Computed values

compound & space group & case & measured & functional & theoretical VBM–CBM gap [eV] \\
\hline
AsSc$_3$Se$_6$ & No. 5 & - & - & r²SCAN+rVV10 & 1.16 \\
chromium pentafluoride (CrF$_5$) & No. 57 & - & - & r²SCAN+U+rVV10 & 1.08 \\
nickel thiocyanate (Ni(SCN)$_2$) & No. 12 & - & band gap 2.5 eV (powder, diffuse reflectance) & HSE & 2.80 \\
BeN$_4$Si$_2$Zn & No. 82 & - & - & DD-RSH-CAM with spin-orbit coupling & 5.60 \\
B$_{24}$Br$_6$FN$_{22}$O$_2$Sb$_5$ & No. 1 & - & - & HSE & 1.19 \\
Ca$_2$HfOS$_3$ & No. 58 & non-spin-polarized & - & r²SCAN & 2.64 \\
silicon monoselenide (SiSe) & No. 5 & - & - & r²SCAN+rVV10 & 1.78 \\
Cu$_3$Ir$_6$PRh$_2$S$_{16}$ & No. 121 & - & - & HSE & 0.00 \\
wadsleyite (Mg2SiO4) & Imma & - & Mg2SiO4 (forsterite, Pnma): optical gap 7.5 eV (single crystal, onset of absorption, possibly excitonic, band gap may be higher, optical transmission) & HSE & 6.63 \\
titanium dioxide (TiO$_2$) & No. 122 & - & TiO2 (anatase, I41/amd): band gap 3.2 eV (bulk value) & r²SCAN & 3.96 \\
MgFe2Se4 & P222 & - & - & r²SCAN+rVV10 & 1.08 \\
IrNi$_3$O$_5$ & No. 15 & - & - & r²SCAN+U & 0.00 \\
BaSrZr2O6 & Cmmm & - & - & HSE & 4.72 \\
CdIn$_6$Na$_8$S$_{16}$Ti & No. 10 & - & - & HSE & 1.60 \\
Rh2Al2Bi & Pmma & - & - & r²SCAN+rVV10 & 0.00 \\
LiCuFeNbO5 & C2 & - & - & HSE & 1.96 \\
AlGeSe & No. 10 & - & - & HSE & 1.29 \\
MnO$_4$Ti & No. 109 & - & - & r²SCAN & 1.15 \\
Na$_7$O$_6$V & No. 33 & - & - & HSE & 3.53 \\
Fe$_3$Mo$_4$Si$_5$ & No. 38 & - & - & r²SCAN & 0.00 \\
Ba$_6$Si & No. 2 & - & - & r²SCAN & 0.00 \\
LaCu2InO5 & P1 & - & - & r²SCAN & 0.45 \\
Hf2Sn4Nb2O13 & P1 & - & - & r²SCANh & 2.24 \\
O$_6$Ta$_2$Ti & No. 136 & - & - & r²SCAN+U+rVV10 & 0.40 \\